Calculated properties

We ran r2SCAN on NbTa2VC3 (space group R3m) and found that its volume is 11.8 Å³ per atom.
When Ti$_2$MoCo$_6$Ni$_3$ (space group R3m) is calculated with HSE06, the volume is 11.1 Å³ per atom.
We ran r2SCAN on LaPdAuSn$_2$ (space group P4/nmm) and found that its volume is 23.5 Å³ per atom.
When Nb4GaS8 (F-43m) is measured, the volume is 19.14 Å³/atom (293 K, diffraction). We ran MACE-MPA-0 (machine-learned potential) on lacunar spinel Nb$_4$GaS$_8$ and found that its volume is 19.9 Å³ per atom.
When PdCuSbSeS (space group Cmc21) is calculated with r2SCAN, the volume is 20.2 Å³ per atom.
We ran EAM (force field) on Cu$_4$Al (space group P2$_1$3) (biaxial ε$_∥$ = +1%, (110) plane) and found that its volume is 13.2 Å³ per atom.
We ran LDA on Ba3SSe2 (space group P-3m1) (+1% biaxial strain in the (11-20) plane) and found that its volume is 33.6 Å³ per atom.
When Zr$_8$MnNi (space group C2/m) (uniaxial strain ε = -1.5% along [010]) is calculated with PBEsol, the volume is 19.5 Å³ per atom.
We ran r2SCAN on LaTlTe2 (space group R-3m) and found that its volume is 38.3 Å³ per atom.
Experimentally, unstrained Mg2SiO4 (Pnma) has a volume of 10.37 Å³/atom (298 K, diffraction). We ran PBEsol on Mg2SiO4 (space group P-3m1) (-2.25% uniaxial strain along [1-100]) and found that its volume is 10.3 Å³ per atom.
We ran PBEsol on Hf3RhFe2Al3 (space group P-62m) and found that its volume is 15.5 Å³ per atom.
We ran r2SCAN on Sc$_2$Se$_3$ (space group R$\bar{3}$) and found that its volume is 24.8 Å³ per atom.
We ran r2SCAN on KCN5O2 (space group Cc) (-0.5% biaxial strain in the (001) plane) and found that its volume is 13.7 Å³ per atom.
When Hf$_3$SnC$_2$ MAX phase is calculated with PET-MAD-S 1.6 (machine-learned potential), the volume is 15.7 Å³ per atom.
As measured, Zr3GeO8 (I-42m) has a volume of 10.91 Å³/atom (diffraction). When Zr$_3$GeO$_8$ (space group I$\bar{4}$2m) is calculated with PBEsol, the volume is 10.8 Å³ per atom.
We ran SevenNet-l3i5 (machine-learned potential) on Ba$_4$Hf$_3$Se$_{10}$ (space group I4/mmm) and found that its volume is 30.0 Å³ per atom.
When CsTiSe$_2$ (space group C2/c) (biaxial ε$_∥$ = -1%, (100) plane) is calculated with PBEsol, the volume is 33.7 Å³ per atom.
When ordered Si$_{1.5}$Sn$_{0.5}$C (space group P3m1) (biaxial ε$_∥$ = -0.75%, (0001) plane) is calculated with BEEF-vdW, the volume is 15.4 Å³ per atom.
When Te$_2$O$_3$F$_2$ (space group P$\bar{1}$) is calculated with PET-OMAD-S+D3(BJ) (machine-learned potential), the volume is 13.4 Å³ per atom.
When Yb4P2O (space group I4/mmm) is calculated with MACE-MPA-0 (machine-learned potential), the volume is 21.0 Å³ per atom.
We ran SevenNet-0 (machine-learned potential) on La$_2$Ir$_4$GaPb$_3$ (space group P$\bar{4}$m2) (remark: doubtful: it relaxed to a cell whose proportions differ from the given one's by over 8%) and found that its volume is 22.8 Å³ per atom.
When ordered SrSe$_{0.8}$Te$_{0.2}$ (space group I4/m) is calculated with r2SCAN, the volume is 32.3 Å³ per atom.
We ran PET-OMAD-S (machine-learned potential) on MgPb2ZnTe4 (space group Pmm2) and found that its volume is 37.6 Å³ per atom.
Measurements on unstrained NaFeF3 (Cmcm) find a volume of 11.95 Å³/atom (300 K, diffraction). We ran LDA on NaFeF$_3$ (space group Cmcm) (uniaxial strain ε = +1% along [010]) and found that its volume is 10.8 Å³ per atom.
When NiPt (space group P2/m) (uniaxial strain ε = +2% along [001]) is calculated with PBEsol, the volume is 13.0 Å³ per atom.
Measurements on unstrained C3H5N9 (P-1) find a volume of 9.92 Å³/atom (150 K, diffraction). We ran PET-OMat-S+D3(BJ) (machine-learned potential) on C$_3$H$_5$N$_9$ (space group P$\bar{1}$) (biaxial ε$_∥$ = +1%, (001) plane) and found that its volume is 10.1 Å³ per atom.
We ran PBEsol on Al$_5$CoPd$_3$Pt (space group Pmm2) and found that its volume is 13.6 Å³ per atom.
In experiments on unstrained PdSe2 (Pbca), the volume is 21.20 Å³/atom (diffraction). We ran HSEsol on 1T-PdSe$_2$ (uniaxial strain ε = +1% along [1$\bar{1}$00]) and found that its volume is 19.2 Å³ per atom.
We ran SevenNet-l3i5 (machine-learned potential) on Sc2FeCo3 (space group R-3m) and found that its volume is 13.7 Å³ per atom.
When Ag$_2$TlNbO$_4$ (space group I$\bar{4}$2m) is calculated with SCAN (remark: doubtful: it relaxed to a cell whose proportions differ from the given one's by over 8%), the volume is 16.6 Å³ per atom.
We ran r2SCAN on La$_6$SbBi$_5$ (space group C2/m) and found that its volume is 36.6 Å³ per atom.
When ordered GaP$_{0.5}$Sb$_{0.5}$ (space group P3m1) (ordered, space group P3m1, 50% unlike pairs) is calculated with r2SCAN, the volume is 24.4 Å³ per atom.